{"compound": "Bi2TiO5", "space_group": "Cmc21", "method": "an independent-particle absorption spectrum (r2SCAN, shifted to HSE06's gap)", "computed height of the onset of absorption above the band gap [eV]": 0.10, "birefringence at 589 nm": 0.030, "refractive index at 589 nm": 2.29}
{"compound": "CaBiTaO5", "space_group": "P21", "system": "gap: HSE06, wavelength: 589, thickness: 500", "method": "an independent-particle absorption spectrum (r2SCAN, shifted to HSE06's gap)", "computed height of the onset of absorption above the band gap [eV]": 0.11, "refractive index at 589 nm": 2.21, "birefringence at 589 nm": 0.106}
{"compound": "AsIO5", "space_group": "Cc", "system": "gap: HSE06, wavelength: 589, thickness: 500", "method": "an independent-particle absorption spectrum (r2SCAN, shifted to HSE06's gap)", "computed height of the onset of absorption above the band gap [eV]": 0.01, "refractive index at 589 nm": 2.02, "birefringence at 589 nm": 0.172}
{"compound": "rhombohedral BiFeO3", "space_group": "R3c", "system": "gap: own, wavelength: 193, thickness: 500", "method": "r2SCAN+U", "computed height of the onset of absorption above the band gap [eV]": 0.13, "computed Kane energy of the transition across the least direct gap [eV]": 0.02, "refractive index at 193 nm": 2.44, "birefringence at 193 nm": 0.034, "experiment": "size of the birefringence 0.34 (at 550 nm, optically negative, 297 K, retardation measured on an oblique cut); BiFeO3 (R3c): refractive index 2.91 (at 1550 nm, 298 K, polycrystalline film, graded-index model, spectroscopic ellipsometry)"}
{"compound": "InSbS4", "space_group": "P2/m", "system": "gap: HSE06, wavelength: 589, thickness: 500", "method": "an independent-particle absorption spectrum (r2SCAN, shifted to HSE06's gap)", "computed height of the onset of absorption above the band gap [eV]": 0.65, "refractive index at 589 nm": 2.92, "birefringence at 589 nm": 0.100}
{"compound": "MnPtTeO6", "space_group": "P-31c", "system": "gap: HSE06, wavelength: 589, thickness: 200", "method": "an independent-particle absorption spectrum (r2SCAN+U, shifted to HSE06's gap)", "computed height of the onset of absorption above the band gap [eV]": 0.05, "refractive index at 589 nm": 2.34, "birefringence at 589 nm": 0.241}
{"compound": "Tl4As2S5", "space_group": "Cm", "method": "an independent-particle absorption spectrum (r2SCAN, shifted to HSE06's gap)", "computed height of the onset of absorption above the band gap [eV]": 0.43, "birefringence at 589 nm": 0.377, "refractive index at 589 nm": 3.51}
{"compound": "Co3(C2O4)(SeO3)2", "space_group": "C2/m", "system": "gap: HSE06, wavelength: 193, thickness: 500", "method": "an independent-particle absorption spectrum (r2SCAN+rVV10, shifted to HSE06's gap)", "computed height of the onset of absorption above the band gap [eV]": 0.07, "refractive index at 193 nm": 2.09, "birefringence at 193 nm": 0.404}
{"compound": "YAl7N8", "space_group": "Cm", "method": "an independent-particle absorption spectrum (r2SCAN, shifted to HSE06's gap)", "computed height of the onset of absorption above the band gap [eV]": 0.50, "birefringence at 589 nm": 0.014, "refractive index at 589 nm": 2.13}
{"compound": "BaTi2O5", "space_group": "Pnma", "system": "gap: HSE06, wavelength: 589, thickness: 500", "method": "an independent-particle absorption spectrum (r2SCAN, shifted to HSE06's gap)", "computed height of the onset of absorption above the band gap [eV]": 0.31, "refractive index at 589 nm": 2.09, "birefringence at 589 nm": 0.107}
{"compound": "GaAlN2", "space_group": "Pna21", "method": "an independent-particle absorption spectrum (r2SCAN+rVV10, shifted to HSE06's gap)", "computed height of the onset of absorption above the band gap [eV]": 0.04, "birefringence at 589 nm": 0.035, "refractive index at 589 nm": 2.15}
{"compound": "scheelite ZrGeO4", "method": "an independent-particle absorption spectrum (r2SCAN, shifted to HSE06's gap)", "computed height of the onset of absorption above the band gap [eV]": 0.25, "birefringence at 589 nm": 0.051, "refractive index at 589 nm": 2.06}